Computed values

PBE+D3(BJ) predicts that Pt2SSeTe2 (P3m1) has a DOS within ~0.4 eV of EF of 0.321 states/eV per atom.

rev-vdW-DF2 predicts that an isolated sheet of MoSe2 has an IP of 5.54 eV.

GGA-PBEsol gives BiFeO3 (R3c) (remark: not the ground state; doubtful) a DOS within ~0.4 eV of EF of 0.602 states/eV per atom.

vdW-DF-cx gives an isolated sheet of WSSe (bilayer, 0° twist, S atop W) (remark: doubtful) an E_vac − E_CBM of 3.40 eV.

HSEsol gives an isolated sheet of PbI2 (2L, θ = 0°, I aligned over a deeper I atom) an E_vac − E_CBM of 3.83 eV.

GGA-PBEsol gives Nb3CN2 (P-6m2) a DOS within ~0.4 eV of EF of 0.381 states/eV per atom.

GGA-PBEsol gives hcp Ni (P63/mmc) an atomic volume of 10.4 Å3/atom. Experimentally, Ni (Fm-3m) has a volume of 10.94 Å³/atom (diffraction).

rev-vdW-DF2 gives an isolated sheet of GeSb2Se4 (remark: doubtful) an E_vac − E_CBM of 5.73 eV.

r²SCAN gives LaCoNiGe2 (P4/nmm) (1 + 1 superlattice) (remark: doubtful: it includes the strain energy of another functional's geometry) a formation energy of -0.62 eV per atom.

PBE+D3(BJ) gives an isolated sheet of BiSbS3 (bilayer, 0° twist, S atop Bi) (remark: doubtful) an IP of 5.96 eV.

GGA-PBE gives HfFeNi (Imma) (1 + 1 superlattice) a density of 11.65 g cm⁻³, a mean nearest-neighbour distance of 2.576 Å, an a of 4.854 Å, a lattice parameter b of 4.901 Å, a lattice constant c of 7.026 Å and a mean nearest-neighbour (NN) distance of nickel for a coordination number of 6 of 2.458 Å.

rev-vdW-DF2 predicts that NbWS3Te (P3m1) (2:2 superlattice) has a density of 6.846 g cm⁻³, a mean nearest-neighbour distance of 2.504 Å, an a of 3.321 Å, a lattice constant c of 25.41 Å, a mean nearest-neighbour (NN) distance of tungsten for a coordination number of 6 of 2.513 Å and a mean nearest-neighbour (NN) distance of niobium for a coordination number of 6 of 2.551 Å.